Compound	Space group	Case	Functional	Remark	Result	observed
GeBiSbTe4	No. 6	isolated sheet, 2 layers thick	r²SCAN+rVV10	doubtful	electron affinity χ 5.29 eV	-
Sr5N2Se2	No. 12	-	HSE06	-	lattice parameter a 14.19 angstrom; unit-cell parameter b 5.035 angstrom; unit-cell edge length c 8.097 angstrom; ρ_calc 4.367 g cm⁻³; average nearest-neighbor distance 2.672 angstrom; angle between the a and c axes of the conventional cell 124.9 degrees	-
Ca3Co4Ga2	No. 12	-	PET-OMat-S (machine-learned potential)	-	V/N 18.9 Å³ per atom	-
Y2Rh2Zn	C2/c	(100) surface, 14.3 Å film	HSE06	-	calculated band gap 0.00 eV	-
VSnS2Se2	Pm	sheet, 1 layer	LDA	doubtful: it includes the strain energy of another functional's geometry	formation energy per atom -0.48 eV per atom	-
(100)-oriented PdAu4Ag3 surface	No. 139	t_film = 4.0 Å	HSE12s	doubtful: it includes the strain energy of another functional's geometry	E_surf 0.98 J/m2	-
HfZr2N	Cmc21	(100) surface, 4.8 Å film	r²SCAN	-	E_surf 2.14 J/m2	-
VHf3NbC5	-	(010) film, about 9 Å thick (on the ordered crystal's own axes)	r²SCAN	-	E_vac − EF 3.74 eV	-
Nb2Au3	I4/mmm	(110) surface, 8.1 Å film	HSEsol	-	calculated band gap 0.00 eV	-
(010)-oriented CoNiTe4 surface	No. 12	t_film = 7.7 Å	r²SCAN	-	average DOS within approximately ±0.2 eV of the Fermi level 0.488 states/eV per atom	-
SbSeCl	-	N_{Se} in a sheet, 1/10 substitution	PBEsol	doubtful	E_vac − EF 6.05 eV	-
Y2VIr3	No. 166	Y_{Ir}^{×}, 24-atom supercell, referenced to the pure elements	optB86b-vdW	doubtful: it includes the strain energy of another functional's geometry	E_form 3.24 eV	-
Ir2BiO6	No. 162	-	HSE06	not the ground state; doubtful: it includes the strain energy of another functional's geometry	formation energy per atom -0.74 eV per atom	-
Y2Mg3SiGe	No. 2	-	HSE06	doubtful: it includes the strain energy of another functional's geometry	formation energy per atom -0.53 eV per atom	-
AgCNS	Pnnm	Se substituting for S, 25% Se	MN15-L	-	calculated width of the largest electronic gap close to EF 1.711 eV; calculated energy gap between occupied and unoccupied states 1.711 eV	AgCNS (C2/c): band gap 3.4 eV (powder, nanostructure, diffuse reflectance)
(110)-oriented C1b NiMnSb surface	-	t_film = 8.2 Å	LDA	-	E_surf 1.73 J/m2	-
W2B3	Imm2	(100) surface, 9.1 Å film	r²SCAN+SOC	-	E_vac − EF 5.10 eV	-
YRu2GeSi	-	film with its surfaces parallel to the (100) planes, thickness ≈ 8 Å, Ni substituted for the outermost Ru	HSE06	doubtful	E_vac − EF 3.99 eV	-
hexagonal holmium sesquioxide	-	-	PBEsol+SOC	not the ground state	maximum spin magnetic moment on a single atom 3.723 Bohr magnetons; largest absolute orbital contribution to an atom's magnetic moment 3.293 Bohr magnetons	-
SbSe2	-	Bi_{Se} (3-fold site) in a sheet, 1/48 substitution	HSE12s	-	total spin magnetic moment of the cell 1 Bohr magnetons; maximum spin magnetic moment on a single atom 0.251 Bohr magnetons	-
(110)-oriented L-Mg2NF surface	-	t_film = 4.4 Å	r²SCAN	-	ionisation energy 4.35 eV	-
CuZnP2O7	No. 5	Cu_{i}^{×}, 33 atoms/cell	r²SCAN+D4	-	total spin magnetic moment of the cell 2 Bohr magnetons; maximum spin magnetic moment on a single atom 0.549 Bohr magnetons	-
(11-20)-oriented SrPtZn surface	No. 187	t_film = 6.5 Å	PBEsol	-	E_vac − EF 3.39 eV	-
HgInPSe	No. 160	-	HSE06	-	conduction-band effective mass 0.05 mₑ	-
(100)-oriented Ti4CoCu3 surface	No. 107	t_film = 6.4 Å	PBEsol	-	average DOS within approximately ±0.2 eV of the Fermi level 0.911 states/eV per atom	-
(010)-oriented Ba2SrAl2As4 surface	No. 12	t_film = 6.2 Å	HSE12s	doubtful: it includes the strain energy of another functional's geometry	E_surf 0.88 J/m2	-
Co2Al3Si	Fd-3m	-	r²SCAN	-	lattice parameter a 10.62 angstrom	-
MoAl12	No. 204	Co_{Al}, Co doping level: 8.33%	PBEsol	-	average DOS within approximately ±0.4 eV of the Fermi level 0.486 states/eV per atom	-
ScHfZr6	No. 38	Zr_{Sc}^{×}, 32 atoms/cell	r²SCAN	-	average outward displacement of the defect's nearest neighbors -0.002 angstrom; largest displacement of a host atom 0.013 angstrom	-
Ag2Cu7	No. 148	-	EAM (force field)	-	incompressibility 144 GPa	-
(100)-oriented MoFeRhNi surface	No. 119	t_film = 7.3 Å	PBEsol	-	E_surf 2.96 J/m2	-
Ti6C2O	No. 136	-	HSEsol	-	average DOS within approximately ±0.4 eV of the Fermi level 0.380 states/eV per atom	-